HSE06+BSE predicts that Ge2N2O (Cc) has a refractive index n at 589 nm with electron-hole interaction of 2.112. As measured, Ge2N2O (phase not stated) has a refractive index of 1.8 (film, GeO2 layer nitrided by long ammonia anneal). rev-vdW-DF2 gives Al3BN4 (R3m) (remark: doubtful: it includes the strain energy of another functional's geometry) an E_f of -1.3 eV/atom. SCAN0 gives ZnSc2SnN4 (I-4) a computed Eg (direct) of 4.748 eV. DFT (LDA) predicts that TaSi2 (P4/nmm) has a near-Fermi-level density of states (DOS, window half-width ≈ 0.2 eV) of 0.332 states/eV per atom. HISS+SOC predicts that Ba2LuPO6 (Fm-3m) (+0.8% biaxial strain in the (001) plane) has a mean atomic volume of 13 Å³/atom. DFT-HSE06 gives Sn2Pb3SeTe4 (I4mm) (uniaxial strain ε = +2.4% along [100]) a mean atomic volume of 33 Å³/atom. DFT-PBEsol predicts that K3RbCs2At6 (Cm) has a longitudinal wave speed cL in a polycrystal of 1.871 km s⁻¹, a shear sound speed (polycrystalline) of 0.998 km s⁻¹ and a Debye temperature (elastic) of 89.33 K. AM05 gives Al4Co6NbTa (I4/mmm) ((001) plane strained biaxially by -2.25%) a near-Fermi-level density of states (DOS, window half-width ≈ 0.4 eV) of 0.555 states/eV per atom. HISS predicts that PtRu2 (P-62m) (same cell size and shape as Ru2Ni) has a near-Fermi-level density of states (DOS, window half-width ≈ 0.2 eV) of 0.810 states/eV per atom. rev-vdW-DF2 gives RuSi4P4 (P1) (remark: doubtful: it includes the strain energy of another functional's geometry) an E_f of -0.4 eV/atom. PET-OMAD-S (machine-learned potential) predicts that SnMgCa (Pnma) has a mean atomic volume of 26 Å³/atom. As measured, it has a volume of 26.68 Å³/atom (diffraction). rVV10 gives ordered CdS0.5Te0.5 (R-3m) (pressure: 2 GPa) a lowest Γ-point phonon frequency excluding acoustic modes (imaginary reported as negative) of 57.08 1/cm. optB86b-vdW+U predicts that FrMnBr2Cl (Cmcm) (remark: not the ground state; doubtful: it includes the strain energy of another functional's geometry) has an enthalpy of mixing ΔH_mix from the P63/mmc end members FrMnCl3 and FrMnBr3 of 3.268 meV atom⁻¹. PET-OMat-S (machine-learned potential) predicts that AlBN2 (Pmc21) ((100) plane strained biaxially by -2.4%) has a mean atomic volume of 8 Å³/atom. DFT-r2SCAN gives SnCu2Pd2 (I4mm) (same cell size and shape as Au2Cu2Sn) a lowest Γ-point phonon frequency excluding acoustic modes (imaginary reported as negative) of 56.74 1/cm. DFT-PBEsol gives Co6Ti4ScLu (I4/mmm) a bulk elastic modulus of 153 GPa. DFT-HSE06 predicts that CuTi2Ge (P4/mmm) (under biaxial strain of +1% in the (001) plane, other dimensions fixed) (remark: doubtful: differences from other cells or methods may come from unequal k-meshes, smearings or other settings; without LO-TO splitting) has a highest Γ-point phonon frequency of 324 1/cm. HSE12s predicts that Cu5Rh (Cmmm) (shear strain of +5.4% between the [100] and [001] directions) has a near-Fermi-level density of states (DOS, window half-width ≈ 0.2 eV) of 0.245 states/eV per atom, a total energy per atom referenced to zero strain of 6.662 meV atom⁻¹ and a shear stress τ of 3.308 GPa. EAM (force field) predicts that WTi2 (I4/mmm) ((001) plane strained biaxially by -1.5%) (remark: doubtful: it relaxed to a cell whose proportions differ from the given one's by over 8%) has a total energy per atom referenced to zero strain of 2.707 meV atom⁻¹ and an average in-plane stress (tensile positive) of -1.397 GPa. DFT-PBEsol gives AuInSb2 (P-4m2) a near-Fermi-level density of states (DOS, window half-width ≈ 0.2 eV) of 0.483 states/eV per atom, a C11 of 84.78 GPa, a C12 of 39.23 GPa, a C13 of 46.05 GPa, a C33 of 48.60 GPa and a C44 of -1.75 GPa. HISS predicts that Al4AsBi3 (Pmm2) (same cell size and shape as Al4AsSb3) has a computed Eg (direct) of 1.069 eV. DFT-HSE06 gives ZnIrPt2 (Cmmm) a shear sound speed (polycrystalline) of 2.513 km s⁻¹ and a Debye temperature (elastic) of 343.6 K. PBEsol+D3(BJ) predicts that Na2KSb (Fm-3m) has a mean atomic volume of 26 Å³/atom. DFT-r2SCAN gives Pt5PdLa4Ca2 (I4/mmm) a mean atomic volume of 23 Å³/atom. r2SCAN+SOC predicts that GaAgBa (P4/nmm) has a mean atomic volume of 29 Å³/atom. DFT-HSE06 predicts that HfZnN2 (P3m1) (uniaxially strained by +4.5% along [0001], zero transverse strain) has a computed VBM–CBM gap of 2.8 eV. mBEEF predicts that TiHfBS (P63mc) has a near-Fermi-level density of states (DOS, window half-width ≈ 0.2 eV) of 0.428 states/eV per atom. DFT-r2SCAN predicts that AgCuGa2O4 (P-6m2) has a lowest Γ-point phonon frequency excluding acoustic modes (imaginary reported as negative) of 44.06 1/cm. PET-OMat-S (machine-learned potential) gives NbCd3 (Pm-3m) an E_f of 0.1 eV/atom. DFT-HSE06 predicts that NiLa2Te (R-3m) has a near-Fermi-level density of states (DOS, window half-width ≈ 0.2 eV) of 0.297 states/eV per atom and a mean Fermi speed of 2.472 10⁵ m/s. optB88-vdW gives Hf2MgC (R3m) an E_f of -0.5 eV/atom. DFT-r2SCAN gives β-MnB ((100) plane strained biaxially by -1%) a near-Fermi-level density of states (DOS, window half-width ≈ 0.2 eV) of 0.217 states/eV per atom, a near-EF spin polarization of -19.34 %, a maximum spin magnetic moment on a single atom of 2.219 μB, a total energy per atom referenced to zero strain of 2.979 meV atom⁻¹ and an average in-plane stress (tensile positive) of -5.819 GPa.